DFT results

formula & symmetry & system & experiment & method & theoretical energy gap [eV] \\
\hline
Cr3Si-type V$_{3}$Pt & - & - & band gap = 0 eV (a metal, no gap) & DFT-HSE06 & 0.0 \\
ordered Co$_{3}$Al$_{0.5}$Ga$_{0.5}$ & P4/mmm & SL with (m, n) = (1, 1) & - & PBEsol+SOC & 0.0 \\
Sc$_{3}$Pt$_{2}$ & P-3m1 & - & - & DFT-HSE06 & 0.0 \\
ordered Ta$_{0.5}$Nb$_{0.5}$S$_{2}$ & R3m & SL with (m, n) = (2, 2) & - & SG4 & 0.0 \\
Pt$_{3}$PdCoNiSi$_{6}$ & Pm & - & - & DFT-HSE06 & 0.0 \\
SrLiCuO2 & Imma & 1 + 1 superlattice & - & PBE0 & 4.1 \\
KBrF & I4/mmm & - & - & TM & 2.2 \\
Ca$_{2}$La$_{2}$Zn$_{2}$Al & R-3m & SL with (m, n) = (2, 2) & - & HISS & 0.0 \\